First-principles data

crystal  space group  system  measured  theory  remark  calculated band gap [eV]
K2AuCuTe2  C2/m  -  -  B3LYP  -  2.6
chalcopyrite AlAgSe2  -  +1% biaxial strain in the (001) plane, other dimensions held  unstrained AlAgSe2 (I-42d): band gap = 2.7 eV (powder, diffuse reflectance)  r2SCAN+D4  -  1.7
gamma-TeO2  P212121  -  TeO2 (amorphous): optical gap = 3.37 eV  HSE06  -  4.2
B3P2As  Pmm2  at 16 GPa  -  evGW@r2SCAN  -  1.9
ordered Ba0.5Sr0.5Co2C2  I422  on the lattice of SrCaCo4C4  -  r2SCAN  -  0.0
SnV2BaO6  P4/mmm  -  -  HSE06  -  0.0
BiRuO3  Pm-3m  -  -  PBEsol+DMFT  -  0.0
Ta5Ti2  I4/mmm  -3.6% biaxial strain in the (100) plane  -  PBEsol  -  0.0
CrAs2  Pnn2  at 10 GPa  -  HSE06  doubtful: the gap is so narrow that the bands may be crossed or inverted  0.0
IrNaRbF6  P312  -  -  HISS  -  3.4
AlRb3F6  I4/mmm  -  -  evGW0@PBEsol  -  9.8
TlY2CsSe4  P-6m2  -  -  DSH  -  2.7
ordered Cd0.75Mg0.25S0.75Se0.25  P4/mmm  -  -  HSE06  -  0.8
Al3GaBP5  R3m  -1% biaxial strain in the (10-10) plane  -  HSE06  -  1.8
In2Au5Ni  Pmm2  -  -  PBEsol  -  0.0
RuCu3Al6  P3m1  +1.2% shear strain between [1-100] and [0001]  -  LDA  -  0.0
ordered Mg0.2Hg0.8S  P6_3mc  -  -  HSE06  -  0.9
ordered Sc2Se1.5Te1.5  R-3m  -  -  HSE06+D3(BJ)  -  1.0
SrNaSbCl6  P312  -  -  DD-RSH-CAM  -  5.4
V2TiSrO8  P-3  on the lattice of SrGeV2O8  -  HSE06  -  4.3
C18H4F4N4Se4  P-1  -  -  MS1  -  1.7
Al5Zn  Cmmm  -  -  r2SCAN+SOC  -  0.0
Al3In3Se2Te4  Cm  -  -  r2SCAN+D3(BJ)  -  1.5
NiS2F2  C2/m  -  -  HSE06  -  0.0
PbTlI3  Pnma  -  PbTlI3 (Cmcm): band gap = 2.25 eV (single crystal)  GW (G₀W₀@r2SCAN)  -  3.3
Bi3Ca3As2PS3  Cm  -  -  vdW-DF-cx  -  1.0
AlHgAg2Sc4  R-3m  on the lattice of Sc4Ag2ZnAl  -  MS-PBEl  -  0.0
TiNbPd8  P4/m  -  -  HSE06  -  0.0
Pd4Au  R-3m  -  -  HSE06  -  0.0
Ga2Ru4MnMg  P4/mmm  at 5 GPa  -  PBEsol+DMFT  -  0.0
SiP2O6F2  P-3  -1.5% biaxial strain in the (0001) plane  -  PBE0  -  9.4
C6H7FO3  P1  -  -  TPSSh  -  6.4